{"compound": "ScSI", "space_group": "R-3m", "method": "rev-vdW-DF2", "volume per atom [Å³ per atom]": 27.3}
{"compound": "rhombohedral Na4CdN2", "space_group": "R-3m", "method": "PET-OMAD-S (machine-learned potential)", "volume per atom [Å³ per atom]": 17.3}
{"compound": "cubic RbSrMg4", "space_group": "F-43m", "method": "LDA", "volume per atom [Å³ per atom]": 31.0}
{"compound": "3R graphite (C)", "method": "SCAN+rVV10", "volume per atom [Å³ per atom]": 8.7, "experiment": "volume 8.74 Å³/atom (diffraction)"}
{"compound": "trigonal Ga3AlPAs3", "space_group": "P3m1", "system": "(0001) biaxial strain, ε = -1%", "method": "GFN1-xTB (tight binding)", "volume per atom [Å³ per atom]": 22.6}
{"compound": "Ti4Mo", "space_group": "I4/m", "method": "HSE06", "volume per atom [Å³ per atom]": 16.9}
{"compound": "cubic WSi", "space_group": "P2_13", "method": "SCAN", "volume per atom [Å³ per atom]": 14.2}
{"compound": "LaAu2GeSi", "space_group": "I4mm", "method": "SevenNet-l3i5 (machine-learned potential)", "volume per atom [Å³ per atom]": 20.7}
{"compound": "GaAl2P3", "space_group": "Imm2", "method": "LDA", "volume per atom [Å³ per atom]": 19.9}
{"compound": "CsLaIn2Br6", "space_group": "R3", "method": "AM05", "volume per atom [Å³ per atom]": 43.3}
{"compound": "Zr2NbN3", "space_group": "Immm", "method": "MACE-MPA-0 (machine-learned potential)", "volume per atom [Å³ per atom]": 11.8}
{"compound": "tetragonal B2CSe", "space_group": "I-42d", "system": "P = 5 GPa", "method": "PET-OMat-S (machine-learned potential)", "volume per atom [Å³ per atom]": 9.7}
{"compound": "Cs4AuI2Cl", "space_group": "P2/m", "method": "r2SCAN", "volume per atom [Å³ per atom]": 51.8}
{"compound": "Pd3Sn", "space_group": "Pmmn", "method": "r²SCAN+rVV10", "volume per atom [Å³ per atom]": 15.8, "experiment": "Pd3Sn (Pm-3m): volume 15.71 Å³/atom (diffraction)"}
{"compound": "monoclinic SiBr2Cl", "space_group": "C2/m", "method": "BEEF-vdW", "volume per atom [Å³ per atom]": 36.2}
{"compound": "Ba3SrC8", "space_group": "C2", "method": "r2SCAN", "volume per atom [Å³ per atom]": 22.4}
{"compound": "orthorhombic Mg2In", "space_group": "Pmmn", "method": "MACE-MPA-0 (machine-learned potential)", "volume per atom [Å³ per atom]": 23.2}
{"compound": "cubic AuBiIn", "space_group": "F-43m", "method": "r2SCAN", "volume per atom [Å³ per atom]": 26.7}
{"compound": "orthorhombic Ca3MgO4", "space_group": "Cmmm", "system": "+1.6% [001] uniaxial strain", "method": "PBEsol", "volume per atom [Å³ per atom]": 12.7}
{"compound": "Cs5AuSOSe", "space_group": "P4mm", "method": "PBEsol", "volume per atom [Å³ per atom]": 42.1}
{"compound": "hexagonal HfSiC2", "space_group": "P6_3mc", "method": "PBEsol", "volume per atom [Å³ per atom]": 13.1}
{"compound": "In4TeN3", "space_group": "Pm-3m", "method": "MS-B86bl", "volume per atom [Å³ per atom]": 17.9}
{"compound": "orthorhombic Ru2AuAl3", "space_group": "Cmmm", "method": "PET-OMAD-S (machine-learned potential)", "volume per atom [Å³ per atom]": 13.7}
{"compound": "orthorhombic SrZnO2", "space_group": "Pnma", "system": "P = 8 GPa", "method": "r2SCAN", "volume per atom [Å³ per atom]": 12.8, "experiment": "SrZnO2 (Pnma) at ambient pressure: volume 13.90 Å³/atom (diffraction)"}